First-principles data

Compound  Symmetry  Case  measured  Functional  Remark  Result
cubic TiNiSi  F-43m  -3.6% biaxial strain in the (110) plane  -  GW (G0W0 from PBE)  -  theoretical lowest direct band-gap energy E_dir 1.794 eV
Ti4TaW3C4  Cm  +2% biaxial strain in the (001) plane  -  PET-MAD-S 1.6 (machine-learned potential)  -  cell volume per atom 13.0 A^3/atom
orthorhombic In2Ga3AlSb6  Pmm2  +1.2% biaxial strain in the (100) plane  -  PBEsol  -  longest In–neighbour distance in the first coordination sphere 2.820 Å; (100) out-of-plane strain -0.887 %
ZrTiO4  P21/m  at 5 GPa  -  PBEsol  -  effective mass of electrons 1.05 mₑ
cubic AgCu2Sb  F-43m  -  -  r2SCAN  -  cell volume per atom 16.6 A^3/atom
tetragonal GaAlN2  P4/mmm  -2% uniaxial strain along [001]  -  GW (G0W0 from PBE)  -  theoretical lowest direct band-gap energy E_dir 2.783 eV
rhombohedral Hf2Ti3CN4  R3m  +1.5% shear strain between [0001] and [1-100]  -  PBE  -  DOS near EF (about ±0.2 eV) 0.354 states/eV per atom; energy relative to the unstrained structure 1.429 meV/atom; shear stress τ 2.885 GPa
tetragonal YScPb  I4/mmm  -  -  r2SCAN  -  cell volume per atom 27.2 A^3/atom
cubic Si5Ge3  P-43m  at 1.5 GPa  -  GFN1-xTB (tight binding)  -  cell volume per atom 22.4 A^3/atom
Na2Si2O5  Ccc2  +1% biaxial strain in the (001) plane  -  PBE  -  effective mass of electrons 0.51 mₑ
orthorhombic Pt3Fe  Cmmm  +4.5% biaxial strain in the (001) plane  unstrained Pt3Fe (disordered fcc, Fm-3m): saturation moment per atom 1 μB (disordered by cold working, low temperature)  LDA (VWN)  -  net spin moment 0.98 μB/atom
monoclinic Fe4Pd2PtNi  C2/m  -  -  PBE  -  density 10.80 g/cm3; average nearest-neighbor distance ⟨dNN⟩ 2.619 Å; cell length a 9.196 Å; b lattice parameter 5.316 Å; lattice parameter c 4.597 Å; conventional unit-cell parameter β 109.2 deg
tetragonal NaCuHgTe2  P-4m2  -  -  PBE+D3(BJ)+SOC  doubtful: it includes the strain energy of another functional's geometry  enthalpy of formation -0.14 eV per atom
hexagonal Mg2Ni  -  +0.5% biaxial strain in the (11-20) plane  unstrained Mg2Ni (P6222): volume 17.25 Å³/atom (diffraction)  EAM (force field)  doubtful: it relaxed to a cell whose proportions differ from the given one's by over 8%  cell volume per atom 19.3 A^3/atom
t-Te  -  +2% biaxial strain in the (0001) plane  unstrained Te (hexagonal (trigonal) tellurium, P3121): highest zone-centre phonon 141.1 cm⁻¹ (Raman)  r2SCAN  without LO-TO splitting  highest optical phonon frequency at Γ 147 cm-1
trigonal TiO2  P3121  -  TiO2 (anatase, I41/amd): hole mass 0.8 m_e (298 K)  GFN1-xTB (tight binding)  doubtful  orientationally averaged effective hole mass (harmonic average) 2.618 mₑ
ScGaAl6N8  C2/m  -  -  PBEsol  -  enthalpy of formation -1.28 eV per atom
hexagonal MnTe  P63/mmc  +2% biaxial strain in the (0001) plane  MnTe (P63/mmc): ordered moment 4.62 μB (for Mn, at 2 K, by neutron diffraction, on a single crystal)  r2SCAN  -  largest single-site spin moment (m_max) 4.138 Bohr magnetons
zincite (ZnO)  -  -  band gap 3.3 eV (adamantine, 300 K)  GW (G0W0 from PBE)  -  theoretical lowest direct band-gap energy E_dir 1.783 eV
monoclinic TaNbC  P21/m  -  -  WC  -  DOS near EF (about ±0.4 eV) 0.396 states/eV per atom
monoclinic SiGe5N8  Pm  +0.75% shear strain between [010] and [001]  -  HSE06@PBE  -  theoretical lowest direct band-gap energy E_dir 4.031 eV
cubic Ba2WVO6  Fm-3m  -  -  PBE+U  -  cell volume per atom 14.0 A^3/atom
IrPdGe  P4/nmm  -  -  r2SCAN  -  enthalpy of formation -0.26 eV per atom
monoclinic NaAuH2O2  Pm  at 4 GPa  -  SCAN  -  DOS near EF (about ±0.2 eV) 0.112 states/eV per atom
trigonal AgCu5Cl6  P3m1  +1.5% uniaxial strain along [11-20]  -  LDA  -  cell length a 3.665 Å; density 4.749 g/cm3; average nearest-neighbor distance ⟨dNN⟩ 2.257 Å; shortest Cl–neighbor distance in the first coordination shell 2.223 Å; longest Cl–neighbour distance in the first coordination sphere 2.437 Å; mean ε_trans -0.607 %
orthorhombic TiTaGe2  Pmm2  -  -  PBE  -  DOS near EF (about ±0.2 eV) 0.447 states/eV per atom; mean Fermi velocity ⟨vF⟩ 5.775 10⁵ m/s
tetragonal Sr2ZrRuO6  I4/m  +2.4% biaxial strain in the (001) plane  -  MACE-MPA-0 (machine-learned potential)  -  cell volume per atom 13.9 A^3/atom
rhombohedral Zr2CN  R-3m  +3% biaxial strain in the (0001) plane, other dimensions held  -  PBEsol  -  DOS near EF (about ±0.2 eV) 0.264 states/eV per atom; mean Fermi velocity ⟨vF⟩ 7.852 10⁵ m/s; energy relative to the unstrained structure 39.17 meV/atom; average in-plane normal stress (+ tensile, − compressive) 16.15 GPa
BaSrRu2O6  Amm2  -  -  SevenNet-0 (machine-learned potential)  without LO-TO splitting  highest optical phonon frequency at Γ 460 cm-1
trigonal Hg2PCl  P3m1  -  -  LDA  doubtful  mean Fermi velocity ⟨vF⟩ 4.456 10⁵ m/s
trigonal TaCo3  P3m1  at 5 GPa  -  PBEsol  doubtful  net spin moment 0.20 μB/atom
cubic BaCaTi2O6  Fm-3m  +2.4% biaxial strain in the (001) plane, other dimensions held  -  PBEsol  -  energy relative to the unstrained structure 16.95 meV/atom; average in-plane normal stress (+ tensile, − compressive) 9.212 GPa